DFT results

vanadium aluminium carbide MAX phase, (10-10)-plane biaxial strain: -1.5%, cell clamped out of plane by DFT (r2SCAN) -> bulk resistivity at room temperature 16.3 μΩ·cm [measured: unstrained V2AlC (P63/mmc): resistivity = 25 μΩ cm (300 K)]
Ga2Ag2LaSr (space group P-3m1), uniaxial strain ε = +1.2% along [11-20] by hybrid DFT (HSE06) -> DOS within ~0.2 eV of EF 0.663 states/eV per atom, strain energy 0.687 meV per atom, uniaxial normal stress (compression negative) 0.835 GPa
CuTi3N (space group P6_3/mmc) by AM05 (remark: doubtful: it includes the strain energy of another functional's geometry) -> ΔEf -0.75 eV atom⁻¹
NiC2N2Se2 (space group C2/m) by hybrid DFT (HSE06) -> calculated band gap 2.23 eV
D022 Ni3Ta (space group I4/mmm) by PBEsol+DMFT -> maximum dynamically screened moment of a d shell in the paramagnetic state 0.050 Bohr magnetons, max. instantaneous d moment 1.034 Bohr magnetons, ratio of the quasiparticle effective mass to the band mass 1.190
ZnCa2Te2S (space group Immm) by SevenNet-0 (machine-learned potential) -> compression modulus 44 GPa
MoTiN2 (space group Pmmn) by DFT (LDA) (remark: doubtful: it includes the strain energy of another functional's geometry) -> ΔEf -1.44 eV atom⁻¹
Cs2AgYCl6 (space group Fm-3m), on the lattice of Cs2AgSbCl6 by B3PW91 -> calculated band gap 5.67 eV
ZnAu6Mo (space group P4/mmm) by PBEsol+SOC (remark: doubtful: a missing or small moment may come from starting with too little spin, or none) -> DOS within ~0.2 eV of EF 0.941 states/eV per atom, highest spin moment of any atom 0.001 Bohr magnetons
RuLaBa2O6 (space group P-1), at p = 16 GPa by PET-OMat-S (machine-learned potential) (remark: not the ground state; without LO-TO splitting) -> top zone-centre optical mode 798 cm-1
Ga4In2P3Sb3 (space group P3m1), fixed In2Ga4P3As3 cell by DFT (r2SCAN) -> calculated band gap 0.00 eV
MgLi2SiSe3S (space group P1), fixed Li2MgGeSe3S cell by DFT (r2SCAN) -> total (electronic + ionic) dielectric constant 7.0
InLa5 (space group P4/mmm) by vdW-DF2 -> ΔEf -0.14 eV atom⁻¹
NdBaN (space group P4/nmm) by HSE12 -> highest spin moment of any atom 3.021 Bohr magnetons
GaNaRb2I4 (space group P2/m) by DFT (r2SCAN) (remark: without LO-TO splitting) -> top zone-centre optical mode 122 cm-1
Sr2TlInBr5Cl (space group P1) by DFT (PBEsol) -> Voigt–Reuss–Hill shear modulus 4.93 GPa, isotropic Young's modulus in the Voigt–Reuss–Hill (VRH) scheme 13.60 GPa, maximum zone-centre vibrational frequency of the computational cell 203.9 cm-1, ΔH_mix relative to Sr2TlInBr6 (R3) and Sr2TlInCl6 (R3) 0.598 meV per atom, isotropic Poisson ratio (VRH) 0.378, polycrystalline longitudinal sound velocity 2.450 km/s
Cd5SSe3Te (space group R3m), at 2 GPa by PET-OMAD-S (machine-learned potential) (remark: without LO-TO splitting) -> top zone-centre optical mode 290 cm-1
YAlO3 (yttrium monoaluminate) (space group R-3c), biaxial ε∥ = -1.2%, (0001) plane by PET-MAD-S 1.6 (machine-learned potential) -> mean atomic volume 9.9 Å^3/atom [measured: unstrained YAlO3 (P63/mmc): volume = 12.34 Å³/atom (diffraction)]
Ru2VMg (space group P4/mmm) by PET-OMat-S (machine-learned potential) -> ΔEf -0.20 eV atom⁻¹
La5AuS8 (space group I-4) by B1WC -> calculated smallest direct gap 2.476 eV
AlBiSe3 (space group R3m) by PET-OMAD-S+D3(BJ) (machine-learned potential) -> ΔEf -0.55 eV atom⁻¹
BeCu2SnSe2S2 (space group C2) by DFT (r2SCAN) -> electron effective mass m* 0.15 m₀
alpha-Bi2SeO5, uniaxial strain ε = +0.8% along [001] by rVV10 -> calculated band gap 2.64 eV
HfSc2B6 (space group P6/mmm) by OFR2 -> ΔEf -0.95 eV atom⁻¹